Calculated properties

Experimentally, CuAlTe2 (I-42d) at ambient pressure has a band gap of 2.06 eV. chalcopyrite CuAlTe$_2$ (under 1 GPa pressure) was studied in DD-r²SCANH, where its theoretical band gap equals 2.21 eV.
HfTi$_2$S$_3$Se$_2$Te (space group Cm, no. 8) was studied in r²SCAN+D3(BJ), where its energy of formation equals -1.45 eV per atom.